## FeSi-type CoSi, at 3 GPa
DFT-PBE results
theoretical energy gap: 0.00 eV

## Al₂CuRh in P3m1
DFT (r2SCAN) results
lowest Γ-point phonon frequency excluding acoustic modes (imaginary reported as negative): 91.88 cm^-1

## GaAl2As3 in P3m1
HSE06@PBE results
theoretical energy gap: 1.87 eV

## antifluorite Na2Se in Fm-3m
DFT-PBE results
average volume per atom: 26.6 Å³ per atom
lab value: volume = 26.31 Å³/atom (diffraction)

## rock salt NbC in Fm3̄m, at 7.5 GPa
PET-OMAD-S (machine-learned potential) results
average volume per atom: 10.7 Å³ per atom
lab value: NbC (Fm-3m) at ambient pressure: volume = 11.16 Å³/atom (diffraction)

## IrRu in P4/mmm, on the lattice of NbIr
DFT-PBE results
remark: without LO-TO splitting
highest phonon wavenumber at q = 0 (without LO–TO splitting): 92 cm^-1

## PtCs₂C₂ in P3̄m1
HSE06@PBE results
theoretical energy gap: 1.97 eV

## LiPO3 in R-3c
DFT-PBEsol results
average volume per atom: 10.6 Å³ per atom
lab value: LiPO3 (P21/c): volume = 11.91 Å³/atom (diffraction)

## AlB2-type ScB₂
DFT-PBE results
average volume per atom: 10.0 Å³ per atom
lab value: volume = 10.08 Å³/atom (diffraction)

## Nb₂C in P3̄m1, at 12 GPa
DFT (r2SCAN) results
density of states within about 0.2 eV of the Fermi energy: 0.356 states/eV per atom
average Fermi velocity: 3.476 10⁵ m/s
orientationally averaged unscreened plasma frequency: 3.304 eV
in-plane Drude plasma frequency: 3.231 eV
c-axis Drude plasma frequency: 3.445 eV
ρ0λ averaged over transport directions: 22.76 10⁻¹⁶ Ω m²

## HgNa₂O₂ in I4/mmm
rev-vdW-DF2 results
theoretical smallest direct gap: 1.819 eV

## NbHfC₂ in P4/mmm
DFT (r2SCAN) results
B0: 278 GPa

## rock salt YS, +1% uniaxial strain along [110]
PET-OMat-S (machine-learned potential) results
average volume per atom: 21.1 Å³ per atom
lab value: unstrained YS (Fm-3m): volume = 20.65 Å³/atom (diffraction)

## V₃HfN₄ in P4/mmm
DFT-PBEsol results
formation energy: -1.27 eV/atom

## rock salt ZrN in Fm3̄m, at 2.5 GPa
DFT-PBEsol results
B0: 281 GPa
lab value: ZrN (Fm-3m) at ambient pressure: bulk modulus = 216 GPa (single crystal, from measured single-crystal elastic constants)

## P-AlTi₃C
PET-MAD-S 1.6 (machine-learned potential) results
average volume per atom: 14.5 Å³ per atom